{"compound": "B3 AlP", "method": "MACE-MPA-0 (machine-learned potential)", "volume [Å³/atom]": 21}
{"compound": "GaInCu2S4", "space_group": "I-42m", "system": "at p = 3 GPa", "method": "DFT-r2SCAN", "volume [Å³/atom]": 19}
{"compound": "Zr5S4", "space_group": "I4/m", "system": "biaxially strained by +0.75% in the (001) plane", "method": "DFT-PBEsol", "volume [Å³/atom]": 20}
{"compound": "C4Br4S3", "space_group": "P-1", "system": "biaxially strained by -0.75% in the (010) plane", "method": "r2SCAN+D3(BJ)-ATM", "volume [Å³/atom]": 23}
{"compound": "SnCdAsSb", "space_group": "Cc", "system": "under uniaxial strain of -1% in the [001] direction", "method": "DFT-PBEsol", "volume [Å³/atom]": 31}
{"compound": "Hf2O", "space_group": "P-3m1", "method": "DFT-r2SCAN", "remark": "doubtful: two programs disagree under PBEsol", "volume [Å³/atom]": 15}
{"compound": "Zr2SbP", "space_group": "P63/mmc", "method": "PET-OMat-S (machine-learned potential)", "volume [Å³/atom]": 21}
{"compound": "Ta4C3P", "space_group": "R-3m", "method": "TM", "volume [Å³/atom]": 12}
{"compound": "IrFeYSi2", "space_group": "I-4m2", "method": "DFT-HSE06", "volume [Å³/atom]": 16}
{"compound": "In2B2PAs3", "space_group": "Cm", "method": "PET-OMat-S (machine-learned potential)", "volume [Å³/atom]": 20}
{"compound": "AlZnTi", "space_group": "P63/mmc", "system": "under uniaxial strain of +1% in the [1-100] direction", "method": "DFT-r2SCAN", "volume [Å³/atom]": 15}
{"compound": "LaCu3O4", "space_group": "Pm-3n", "system": "at 4 GPa", "method": "r2SCAN+D3(BJ)-ATM", "volume [Å³/atom]": 11}
{"compound": "Pd5GeP", "space_group": "P4/mmm", "method": "DFT-PBEsol", "volume [Å³/atom]": 15}
{"compound": "TiGe2", "space_group": "I4/mmm", "measured": "TiGe2 (Fddd): volume = 15.97 Å³/atom (diffraction)", "method": "DFT-PBEsol", "volume [Å³/atom]": 16}
{"compound": "Sn2SiGeO8", "space_group": "Pmma", "method": "DFT-HSE06", "volume [Å³/atom]": 10}
{"compound": "CuHfSiP", "space_group": "P4/nmm", "method": "GAM", "volume [Å³/atom]": 14}
{"compound": "In3HfTi12", "space_group": "Imm2", "system": "at p = 1.5 GPa", "method": "DFT-r2SCAN", "volume [Å³/atom]": 18}
{"compound": "Sn3SeTe2", "space_group": "P-3m1", "system": "-1% uniaxial strain along [0001]", "method": "DFT-PBEsol", "volume [Å³/atom]": 29}
{"compound": "LiO2Br", "space_group": "P42/ncm", "system": "biaxially strained by +2.4% in the (001) plane", "method": "MACE-MPA-0+D3(BJ) (machine-learned potential)", "volume [Å³/atom]": 14}
{"compound": "Zn2BePbSe4", "space_group": "P3m1", "method": "DFT-HSE06", "volume [Å³/atom]": 25}
{"compound": "GaAl3Ba2O8", "space_group": "P3", "method": "DFT-r2SCAN", "volume [Å³/atom]": 15}
{"compound": "Au3Li2Er", "space_group": "P4/mmm", "method": "MS-B86bl", "remark": "not the ground state; doubtful: the cell isn't fully relaxed", "volume [Å³/atom]": 18}
{"compound": "ZnHg3Cd2S6", "space_group": "Cm", "system": "at p = 8 GPa", "method": "DFT-r2SCAN", "volume [Å³/atom]": 22}
{"compound": "Au3Ag4Cu2Bi3", "space_group": "P3m1", "method": "DFT-r2SCAN", "volume [Å³/atom]": 21}
{"compound": "SnCd2GeSb4", "space_group": "Ama2", "method": "MACE-MPA-0 (machine-learned potential)", "volume [Å³/atom]": 35}
{"compound": "Pd3Sn", "space_group": "P63/mmc", "measured": "Pd3Sn (Pm-3m): volume = 15.71 Å³/atom (diffraction)", "method": "SevenNet-0 (machine-learned potential)", "volume [Å³/atom]": 17}
{"compound": "PtCo4Nb", "space_group": "F-43m", "method": "DFT-r2SCAN", "remark": "doubtful", "volume [Å³/atom]": 13}
{"compound": "Pt2Fe2Zr4SbAs3", "space_group": "C2", "system": "biaxially strained by -1.5% in the (100) plane", "method": "PET-MAD-S 1.6 (machine-learned potential)", "volume [Å³/atom]": 18}
{"compound": "Al2PAs", "space_group": "P1", "method": "DFT-r2SCAN", "volume [Å³/atom]": 22}
{"compound": "CoPSe", "space_group": "P21/c", "system": "at p = 6 GPa", "method": "DFT-PBEsol", "volume [Å³/atom]": 14}
{"compound": "TaZrHfO6", "space_group": "Cmmm", "method": "SevenNet-0 (machine-learned potential)", "volume [Å³/atom]": 11}
{"compound": "C3H20N4S10", "space_group": "Fmm2", "system": "at p = 0.5 GPa", "method": "MACE-MPA-0+D3(BJ) (machine-learned potential)", "volume [Å³/atom]": 13}